Calculated properties

When Rb2Ta3MoO12 (R-3m) is calculated with HSE, the highest O on-site moment magnitude within atom-centered spheres is 0.15 μ_B. We ran HSE on RuNaP2O7 (C2, No. 5) and found that its highest Ru on-site moment magnitude within atom-centered spheres is 0.65 μ_B. We ran HSE on CmVO3 (Pnma, No. 62) and found that its max abs(mCm) within atomic spheres is 6.40 μ_B and its highest V on-site moment magnitude within atom-centered spheres is 1.51 μ_B. When SrFe3P3O12 (Imma, No. 74) is calculated with HSE, the highest Fe on-site moment magnitude within atom-centered spheres is 4.07 μ_B. When Mg3KRb4F12 (Im-3m, No. 229) is calculated with HSE, the highest F on-site moment magnitude within atom-centered spheres is 0.10 μ_B. When MoMnSr2O6 (P21/c) is measured, the ordered moment is 4.17 μB (for Mn, 1.8 K, neutron powder diffraction). When MoMnSr2O6 (I4/m, No. 87) is calculated with HSE, the highest Mn on-site moment magnitude within atom-centered spheres is 3.34 μ_B and the highest Mo on-site moment magnitude within atom-centered spheres is 0.48 μ_B. We ran HSE on Ag(BF4)2 (C2/m) and found that its highest Ag on-site moment magnitude within atom-centered spheres is 0.67 μ_B. We ran HSE on Mn3ZnO10 (P-1, No. 2) and found that its highest Mn on-site moment magnitude within atom-centered spheres is 2.65 μ_B and its highest O on-site moment magnitude within atom-centered spheres is 0.56 μ_B. We ran HSE on CuTlRbCl4 (P2_1/m, No. 11) and found that its highest Cu on-site moment magnitude within atom-centered spheres is 0.67 μ_B. When Sr2TiIrO6 (Fm-3m) is calculated with HSE, the highest Ir on-site moment magnitude within atom-centered spheres is 0.47 μ_B.